Task: estimate the r²SCAN result for RhCr2 (space group Fd-3m, No. 227).
Answer: DOS within ~0.4 eV of EF 0.796 states/eV per atom

Task: estimate the vdW-DF-C09 result for the (110) facet of BiSnAu (space group F-43m, No. 216) (7.2 Å thick).
Answer: DOS within ~0.2 eV of EF 0.390 states/eV per atom

Q: What does r²SCAN give for CuNiLa2Ge2 (space group P-6m2, No. 187)?
A: The lattice constant a is 4.197 Å, the lattice parameter c is 8.540 Å, the ρ is 6.952 g/cc, the average distance from each atom to its closest neighbor is 2.676 Å and the minimum nearest-neighbour distance is 2.423 Å.

Q: What does GGA-PBEsol give for the (10-10) facet of Ru3Nb2Ti (space group P-3m1, No. 164) (7.6 Å thick)?
A: The DOS within ~0.2 eV of EF is 0.846 states/eV per atom.

Q: What does rVV10 give for Ga7AlTe3Se5 (space group P3m1)?
A: The VRH shear modulus G is 15.86 GPa, the Hill Young's modulus EH is 40.27 GPa, the elastic modulus C11 is 75.76 GPa, the elastic modulus C12 is 20.55 GPa and the elastic modulus C13 is 13.04 GPa.

Q: What does GGA-PBEsol give for InScSr (space group P4/nmm, No. 129)?
A: The elastic modulus C33 is 53.59 GPa, the elastic modulus C44 is 17.60 GPa, the ν_VRH is 0.291, the longitudinal wave velocity of the polycrystalline aggregate is 3.681 km/s, the polycrystalline shear wave velocity is 1.999 km/s and the Debye characteristic temperature from elastic data is 211.3 K.

Task: estimate the N12 result for Cu6Ca6As3PSb2 (space group P-6, No. 174).
Answer: calculated bandgap 0.00 eV

Q: What does r2SCAN+rVV10 give for a neutral V_As center in Cs3As (space group P63cm, No. 185) (supercell of 24 atoms, under cesium-rich conditions)?
A: The E_form is 0.95 eV.

Q: What does AM05 give for a neutral V_Si center in PtSiSb (space group Pbca, No. 61) (24-atom supercell)?
A: The calculated ε(lowest unoccupied) − ε(highest occupied) is 0.000 eV.

Task: estimate the LDA result for a neutral Ge_Ru center in Ru2GeSi (space group Fm-3m, No. 225) (32-atom supercell).
Answer: DOS within ~0.4 eV of EF 0.308 states/eV per atom

Task: estimate the GGA-PBEsol result for the (11-20) facet of CsCO3 (space group R-3c, No. 167) (5.9 Å thick).
Answer: surface energy per unit area 0.15 J/m^2

Q: What does r²SCAN give for the (010) surface of Co4PdNi (space group Amm2) (3.8 Å film)?
A: The DOS within ~0.2 eV of EF is 0.690 states/eV per atom, the degree of spin polarisation around EF is -62.38 % and the maximum atom-resolved spin moment is 2.194 Bohr magnetons.

Task: estimate the r²SCAN result for a Pt_Co center in CoPS (space group Pca21, No. 29) (1 in every 8 substituted).
Answer: lattice constant a 5.454 Å, cell parameter along the b axis 5.477 Å, lattice parameter c 5.445 Å, average of the 6 shortest interatomic distances from the doping site 2.385 Å and relative change in volume per atom 3.012 %

Q: What does N12 give for the (110) facet of MnMoV2 (space group F-43m, No. 216) (10.4 Å thick) (remark: doubtful: it includes the strain energy of another functional's geometry)?
A: The surface energy per unit area is 3.11 J/m^2.

Task: estimate the LDA result for Nb8Sc (space group I4/mmm, No. 139).
Answer: DOS within ~0.4 eV of EF 1.388 states/eV per atom

Q: What does LDA give for Zr8CN7 (space group P4/mmm)?
A: The DOS within ~0.4 eV of EF is 0.303 states/eV per atom.

Q: What does r²SCAN give for the (311) facet of alpha-Sn (hydrogen-terminated film, 7.9 Å thick)?
A: The z_max − z_min of the non-H nuclei in the slab is 7.609 Å and the d_min (non-H atoms only) is 2.813 Å.

Task: estimate the SCAN+rVV10 result for Br substituting for S in In2S3 (space group R-3c) (1 in 18) (remark: doubtful: it includes the strain energy of another functional's geometry).
Answer: substitution energy 0.41 eV

Q: What does r²SCAN give for the (100) facet of Zn2Ca2Sr (space group Cmmm, No. 65) (6.6 Å thick)?
A: The surface energy per unit area is 0.64 J/m^2.

Q: What does GGA-PBEsol give for a neutral V_Ti center (site 2 of 3) in Ti3NbHfC5 (space group I4mm, No. 107) (relative to the pure elements, supercell of 50 atoms) (remark: doubtful: the cell's symmetry or starting geometry may have kept it from a lower structure)?
A: The E_form is 8.83 eV.

Task: estimate the SG4 result for a neutral V_In center in In2CuPd5 (space group Pbam, No. 55) (relative to the pure elements, supercell of 32 atoms) (remark: doubtful: it includes the strain energy of another functional's geometry).
Answer: E_form 3.67 eV

Task: estimate the HSE06 result for the (110) facet of Sr4SSe3 (space group P2/c, No. 13) (11.0 Å thick).
Answer: calculated lowest direct band-gap energy E_dir 3.415 eV

Task: estimate the MACE-MPA-0 (machine-learned potential) result for CdCu2SiS2Se2 (space group Fmm2, No. 42).
Answer: enthalpy of formation -0.45 eV/atom

Q: What does HSE06 give for a neutral O vacancy (site 1 of 3) in BaSnNb2O8 (space group P-1) (36-atom cell)?
A: The calculated largest eigenvalue gap in the neighborhood of the Fermi level is 3.901 eV and the calculated ε(lowest unoccupied) − ε(highest occupied) is 3.901 eV.

Task: estimate the HSE06 result for the (010) surface of Pt3Cu7 (space group C2/m) (5.6 Å film) (remark: doubtful).
Answer: vacuum work function 4.83 eV

Experiment gives Ti4Pd3CaO12 (Im-3) a = 7.498 Å (300 K, diffraction).
Task: estimate the r²SCAN result for Ti4Pd3CaO12 (space group Im-3, No. 204).
Answer: lattice constant a 7.505 Å

Task: estimate the rVV10 result for a Cl_S center in Ge4SSe3 (space group P21, No. 4) (1 in every 4 substituted).
Answer: substitution energy 0.21 eV

Task: estimate the r²SCAN result for the (001) facet of NiCoSi (space group Pnma, No. 62) (14.0 Å thick).
Answer: surface energy per unit area 2.35 J/m^2

Task: estimate the r²SCAN result for the (10-10) facet of Ga3PdLa3Ge2 (space group P-62m, No. 189) (6.3 Å thick).
Answer: average distance from each atom to its closest neighbor 2.743 Å, separation of the film's two opposite outermost atomic planes 5.122 Å and minimum nearest-neighbour distance 2.602 Å

Task: estimate the SevenNet-l3i5 (machine-learned potential) result for a neutral Zn_Hg center in Zn3HgS3Se (space group R3m, No. 160) (relative to the pure elements, supercell of 32 atoms).
Answer: E_form -1.42 eV

Q: What does PET-MAD-S 1.6 (machine-learned potential) give for Sr2La2MgIn3 (space group R3m)?
A: The VRH shear modulus G is 19.03 GPa, the Hill Young's modulus EH is 48.73 GPa, the maximum zone-centre vibrational frequency of the computational cell is 174.0 cm⁻¹, the mixing energy relative to La4MgIn3 and Sr4MgIn3 in the R-3m structure is 2.455 meV/atom, the ν_VRH is 0.280 and the longitudinal wave velocity of the polycrystalline aggregate is 3.422 km/s.

Task: estimate the GGA-PBEsol result for Ag substituting for Zn in CeZn2Al2 (space group I4/mmm) (1 in 10).
Answer: substitution energy 0.25 eV